Computed values

Formula  Symmetry  Case  Theory  Remark  Average volume per atom [Å3/atom]  experiment
Ir3In  Pm-3m  -  rev-vdW-DF2  -  15.7  -
InGaSeTe  Fmmm  -  LDA  -  26.1  -
Co2CuAl  P3m1  -  EAM (force field)  -  12.4  -
KFeCl3  Pnma  -0.75% biaxial strain in the (010) plane  MACE-MPA-0 (machine-learned potential)  -  24.9  unstrained KFeCl3 (Pnma): volume = 23.70 Å³/atom (diffraction)
PbSiO4  P21  -  MACE-MPA-0 (machine-learned potential)  -  16.0  -
VSiC2  P3m1  -  PET-OMAD-S (machine-learned potential)  -  10.8  -
Li2TaVO6  R3  under uniaxial strain of +2% in the [0001] direction  optB88-vdW  -  10.3  -
Hf2Ti2AlN3  P-3m1  at p = 16 GPa  PBEsol  -  11.5  -
K2BiAsSnS6  P3  -  r2SCAN  -  27.1  -
B2 CoAl  -  at p = 6 GPa  r2SCAN  -  11.0  -
α-BeSO4  -  -  LDA  -  11.2  volume = 11.59 Å³/atom (diffraction)
MgLiSn  F-43m  under uniaxial strain of +3% in the [111] direction  PET-OMAD-S (machine-learned potential)  -  21.7  -
GaAlPAs  P3m1  +1% biaxial strain in the (0001) plane  LDA  -  21.5  -
PbTiO2Te  P4mm  -  RPBE  -  20.5  -
MnPtGa  P63/mmc  +1% uniaxial strain along [1-100]  PET-OMat-S (machine-learned potential)  -  15.1  unstrained MnPtGa (P63/mmc): volume = 15.08 Å³/atom (diffraction)
Sn3SeTe2  P-3m1  at p = 1 GPa  PBE  -  30.2  -
MoAl3  P4/mmm  -  PBEsol  -  15.5  MoAl3 (Cm): volume = 15.11 Å³/atom (diffraction)
ScGaN2  P4/mmm  under uniaxial strain of -0.8% in the [100] direction  LDA  -  10.2  -
In3GaAsSb3  Pmm2  -  AM05  -  32.2  -
Sn3Ge8Si3  Cm  -  GFN1-xTB (tight binding)  -  25.2  -
cinnabar-type HgO  -  -  r²SCAN+D3(BJ)-ATM  -  16.4  HgO (Imm2): volume = 16.13 Å³/atom (diffraction)
In2Al2NAs3  Pm  under uniaxial strain of +1.2% in the [100] direction  WC  -  21.6  -
Sb2O3  Fd-3m  -  r²SCAN+D3(BJ)  -  16.9  volume = 17.17 Å³/atom (diffraction)
InN  -  (0001) in-plane biaxial strain of +3%  vdW-DF-cx  -  16.6  unstrained InN (P63mc): volume = 15.39 Å³/atom (diffraction)
In3Ga3As5Sb  Cm  under uniaxial strain of +1.5% in the [010] direction  LDA  -  25.9  -
GeSi3  P2_1/m  -  Tersoff (force field)  -  20.6  -
Sn3N4  P31c  -  PET-OMat-S+D3(BJ) (machine-learned potential)  -  17.0  -
ZnSnO2  P4mm  -  PBE+D3(BJ)  doubtful  16.7  -
InSn5  F222  +2% biaxial strain in the (001) plane  PBE  -  29.0  -
NbWB2  Amm2  -  LDA  -  10.5  -
Mn3NiN  P4/mmm  -  PBEsol  -  10.2  Mn3NiN (Pm-3m): volume = 11.74 Å³/atom (diffraction)
In2Ga2NAs3  Pm  (100) in-plane biaxial strain of +0.5%  PBE  -  23.0  -